| Crystal | Symmetry | System | expt. | Functional | Remark | Result |
|---|---|---|---|---|---|---|
| orthorhombic Cd3PbS3Se | Amm2 | - | - | DFT (PBEsol) | - | m_h* (harmonic average over directions) 0.876 mₑ; median optical excitation energy 4.724 eV |
| tetragonal Ag2HgGeS4 | I-42m | - | - | PET-OMAD-S+D3(BJ) (machine-learned potential) | - | E_f -0.28 eV/atom |
| orthorhombic ScAgTiSe4 | Imma | on the lattice of ScAgZrSe4 | - | PBE0 | - | calculated E_gap 1.32 eV |
| tetragonal HfMo8 | I4/mmm | - | - | DFT (PBEsol) | - | cell volume per atom 15.8 Å³ per atom |
| cubic hafnium oxysulfide (HfOS) | P2_13 | -3% uniaxial strain along [001] | - | DFT (r2SCAN) | - | calculated density 8.300 g/cm³; mean nearest-neighbor separation 2.231 angstrom; shortest Hf nearest-neighbour distance 2.061 angstrom; maximum distance from Hf to its first-shell neighbors 2.081 angstrom; mean strain normal to the load axis 0.976 % |
| Pt2PdSe6 | P-31m | - | - | r2SCAN+D3(BJ) | - | cell volume per atom 20.3 Å³ per atom |
| spinel lithium orthomolybdate | - | - | - | DFT (LDA) | doubtful | m_h* (harmonic average over directions) 1.860 mₑ |
| cubic MgAu2Ga | Fm-3m | on the lattice of MgAu2Al | - | DFT (r2SCAN) | - | electronic density of states near the Fermi level (within about 0.2 eV) 0.260 states/eV per atom |
| Ru6CoNi3 | P4mm | - | - | SevenNet-l3i5 (machine-learned potential) | - | softest optical mode frequency at q = 0 (negative if unstable) 48.22 cm⁻¹ |
| orthorhombic CaZn2O3 | Immm | - | - | HSE06+BSE | - | BSE refractive index at 589 nm 2.115 |
| rhombohedral Hg4SrAs2 | R-3m | -2.4% uniaxial strain along [11-20] | - | DFT (r2SCAN) | doubtful | E_strained − E_unstrained 1.060 meV atom⁻¹ |
| cubic CaLi | Pm-3m | - | - | LAK | - | E_f 0.00 eV/atom |
| cubic WNi4Al | F-43m | on the lattice of WMn4Al | - | DFT (PBEsol) | doubtful | largest local magnetic moment (spin contribution) 0.121 μ_B |
| α-dimagnesium tricarbide | - | at 12 GPa | - | PBEsol+D3(BJ) | - | conduction-band effective mass 0.43 mₑ |
| ZnIn2SnN4 | Pm | - | - | PET-OMAD-S (machine-learned potential) | without LO-TO splitting | top zone-centre optical mode 606 cm⁻¹ |
| cubic Co2AlGe | Fm-3m | - | - | r2SCAN+SOC | - | electronic density of states near the Fermi level (within about 0.2 eV) 0.267 states/eV per atom; largest local magnetic moment (spin contribution) 0.761 μ_B; maximum absolute site-resolved orbital moment m_orb 0.019 μ_B |
| orthorhombic copper(I) gallium oxide (CuGaO2) | Pna2_1 | - | band gap 1.47 eV (powder, diffuse reflectance absorption edge) | hybrid DFT (HSE06) | - | calculated E_gap 1.28 eV |
| tetragonal TiNi6Sb | P4/mmm | - | - | TPSS | doubtful: it includes the strain energy of another functional's geometry | E_f -0.33 eV/atom |
| trigonal Ag2ClI | P3m1 | - | - | DFT (PBEsol) | - | calculated E_g (direct) 0.813 eV |
| Cd4Pd2GaAl | P-6m2 | +2.4% biaxial strain in the (0001) plane, other dimensions held | - | r2SCAN-L | - | electronic density of states near the Fermi level (within about 0.2 eV) 0.256 states/eV per atom; mean in-plane stress (negative in compression) 4.910 GPa |
| tetragonal Bi3O4At | P4/mmm | - | - | PET-MAD-S 1.6 (machine-learned potential) | - | softest optical mode frequency at q = 0 (negative if unstable) 43.95 cm⁻¹ |
| trigonal MgZn5S3Te3 | P3m1 | - | - | DFT (LDA) | - | m_h* (harmonic average over directions) 0.229 mₑ |
| Ta4V2MnFe | P4/mmm | - | - | DFT (PBEsol) | - | calculated density 13.39 g/cm³; mean nearest-neighbor separation 2.649 angstrom; cell parameter a 3.062 angstrom; unit-cell edge length c 24.77 angstrom; mean Mn-site bond distance (CN = 8) 2.638 angstrom |
| orthorhombic Pt3Ni2CuAl6 | Cmmm | - | - | DFT (PBEsol) | - | cell volume per atom 13.3 Å³ per atom |
| RuP4 | C2221 | - | - | DFT (PBEsol) | - | polycrystalline shear wave velocity 4.761 km/s; θ_D^el 632.8 K |
| rhombohedral Ca2In3MnS8 | R-3m | - | - | DFT (PBEsol) | - | E_f -0.95 eV/atom |
| orthorhombic bismuth sulphide | - | at 2 GPa | Bi2S3 (Pnma): smallest direct gap 1.7 eV (electrodeposited film) | r2SCAN+rVV10 | - | calculated E_g (direct) 1.519 eV |
| Y4SnN5 | I4/m | - | - | PET-MAD-S 1.6 (machine-learned potential) | - | E_f -1.53 eV/atom |
| Au2Cu | Cmcm | +2% biaxial strain in the (001) plane, other dimensions held | - | WC | - | electronic density of states near the Fermi level (within about 0.2 eV) 0.282 states/eV per atom |
| trigonal Hg3Zn5S5Se3 | P3m1 | - | - | MACE-MPA-0 (machine-learned potential) | - | compression modulus 54 GPa |
| orthorhombic In5GaP4Sb2 | Pmm2 | +1.6% biaxial strain in the (010) plane, other dimensions held | - | M06-HF | - | calculated E_gap 4.77 eV |
| orthorhombic uranous-uranic oxide (U3O8) | Cmmm | +2.25% biaxial strain in the (010) plane | - | PBEsol+U | - | largest local magnetic moment (spin contribution) 1.054 μ_B |